Calculated properties

PBE gives Cs2GeF6 (space group Fm-3m) (remark: without LO-TO splitting) a highest Γ-point phonon frequency of 550 cm^-1. Measurements on it find a highest zone-centre phonon of 614 cm⁻¹ (powder, Raman).
PBE predicts that hexagonal Ni2In (space group P6_3/mmc) (at p = 4 GPa) (remark: doubtful) has a density of states within about 0.2 eV of the Fermi energy of 0.637 states/eV per atom.
HSE06@PBE gives BiSbS3 (space group Cm) a calculated minimum direct energy gap of 1.032 eV.
r²SCAN gives LaPd2As2 (space group I4/mmm) a calculated density of 8.505 g cm⁻³, an average nearest-neighbor distance of 2.691 angstrom, an a-axis length of 4.329 angstrom, a lattice parameter c of 10.45 angstrom and a mean distance d_avg of the 18 nearest atoms from the La site of 3.420 angstrom.
HSE06 gives Al3V3N8 (space group R-3m) (-4.5% biaxial strain in the (0001) plane) (remark: doubtful: the step to a band edge, which was taken from another method's bands, may not hold here) a calculated minimum direct energy gap of 1.056 eV.
GFN1-xTB (tight binding) gives Nb4S3Se5 (space group P3m1) (+1.5% biaxial strain in the (0001) plane) a cell volume per atom of 17.1 Å^3/atom.
PET-OMat-S (machine-learned potential) predicts that HfVO4 (space group I41md) (remark: without LO-TO splitting) has a highest Γ-point phonon frequency of 780 cm^-1.
PBEsol gives InN a cell volume per atom of 15.5 Å^3/atom. Measurements on it find a volume of 15.39 Å³/atom (diffraction).
AM05 predicts that HfZrTi2O8 (space group P-4m2) ((110) in-plane biaxial strain of -1.6%) has an E(ε) − E(0) of 3.695 meV atom⁻¹ and a mean biaxial stress (tension positive) of -2.918 GPa.
LDA predicts that ordered Ta0.5Nb0.5N (space group Cm) (-1.2% uniaxial deformation along [001]) has a distance from niobium to the furthest atom in its first coordination sphere of 2.152 angstrom and an average lateral strain of 0.323 %.
MACE-MPA-0 (machine-learned potential) gives La2CdMoO6 (space group R-3) ((0001) in-plane biaxial strain of -2%) an E(ε) − E(0) of 9.240 meV atom⁻¹ and a mean biaxial stress (tension positive) of -5.161 GPa.
r²SCAN+D3(BJ) predicts that RuO4 (space group C2/c) has a cell volume per atom of 14.6 Å^3/atom.
PET-MAD-S 1.6+D3(BJ) (machine-learned potential) predicts that HfSSe (space group P3m1) (+4.5% shear deformation between [1-100] and [11-20]) has a wavenumber of the lowest-lying optical phonon at the Brillouin zone centre (negative if imaginary) of 118.4 cm^-1.
PBEsol predicts that Zn2SSe (space group P-4m2) (remark: doubtful: it includes the strain energy of another functional's geometry) has an E_form of -0.72 eV per atom.
PW91 gives ordered Ge0.25Si0.75O2 (space group Immm) a calculated E_gap of 3.39 eV.
PBE+U gives Na2CoF5 (space group C2/c) a largest local magnetic moment (spin contribution) of 3.260 Bohr magnetons.
PBEsol gives CoNiSi (space group F-43m) a density of states within about 0.2 eV of the Fermi energy of 1.542 states/eV per atom, a mean carrier speed at the Fermi energy of 1.946 10⁵ m/s, a spin polarisation of the electronic states near the Fermi level of -60.68 %, a VRH shear modulus G of 15.81 GPa, an elastic stiffness constant C11 of 195.0 GPa and an elastic stiffness constant C12 of 167.7 GPa.
rev-vdW-DF2 gives ScBN2 (space group P-6m2) (using the AlBN2 cell parameters) a density of states within about 0.2 eV of the Fermi energy of 0.439 states/eV per atom and a mean carrier speed at the Fermi energy of 2.557 10⁵ m/s.
PBE predicts that beta-Zr has a cell volume per atom of 22.9 Å^3/atom. Experimentally, Zr (Im-3m) has a volume of 23.72 Å³/atom (diffraction).
rigid-ion Morse (force field) gives GeSi2O6 (space group C222) ((100) in-plane biaxial strain of +1.2%) a cell volume per atom of 15.1 Å^3/atom.
HSE06 gives Rb5CuSe3 (space group P-62m) ((11-20) in-plane biaxial strain of +2%) a calculated E_gap of 1.23 eV.
LDA gives Hf5NbN6 (space group P-3m1) ((0001) in-plane biaxial strain of -1%) a cell volume per atom of 10.9 Å^3/atom.
revPBE predicts that Sb2S2Te (space group I4/mmm) (at p = 3 GPa) (remark: doubtful) has a density of states within about 0.2 eV of the Fermi energy of 0.119 states/eV per atom.
PBE0@PBE predicts that In2AlP2Sb (space group Imm2) (-1% uniaxial strain along [001]) has a calculated E_gap of 1.64 eV.
SevenNet-l3i5+D3(BJ) (machine-learned potential) gives CuP2 (space group P2_1/c) ((010) in-plane biaxial strain of +0.5%) a cell volume per atom of 15.4 Å^3/atom. In experiments on unstrained CuP2 (P21/c), the volume is 16.14 Å³/atom (diffraction).
PBE+U gives Cu3MnO3 (space group P4_2/mnm) a cell volume per atom of 12.0 Å^3/atom.
SevenNet-0 (machine-learned potential) gives stannite Cu2HgGeS4 (space group I-42m) ((001) in-plane biaxial strain of -1%) an E(ε) − E(0) of 0.906 meV atom⁻¹ and a mean biaxial stress (tension positive) of -0.706 GPa.
PBE predicts that HfSi3O8 (space group Cmmm) has a calculated density of 5.882 g cm⁻³, an average nearest-neighbor distance of 1.825 angstrom, an a-axis length of 6.083 angstrom, a cell parameter along the b axis of 6.333 angstrom, a lattice parameter c of 5.727 angstrom and a mean distance d_avg of the 6 nearest atoms from the Hf site of 2.034 angstrom.
PBEsol gives Cu2AuIn2 (space group P3m1) ((10-10) in-plane biaxial strain of -2%) a density of states within about 0.2 eV of the Fermi energy of 0.258 states/eV per atom, an E(ε) − E(0) of 6.479 meV atom⁻¹ and a mean biaxial stress (tension positive) of -3.208 GPa.
PBE predicts that BaMnPbBi (space group Imm2) has an a-axis length of 4.559 angstrom, a cell parameter along the b axis of 4.655 angstrom, a lattice parameter c of 24.89 angstrom, a calculated density of 7.650 g cm⁻³, an average nearest-neighbor distance of 3.126 angstrom and a shortest bond length from Ba to its first coordination sphere of 3.578 angstrom.
HSE06 gives PbTe3S (space group Cm) a calculated E_gap of 0.00 eV.
optB88-vdW predicts that ZnGeO2 (space group C2/m) (at p = 1.5 GPa) has a calculated minimum direct energy gap of 1.382 eV.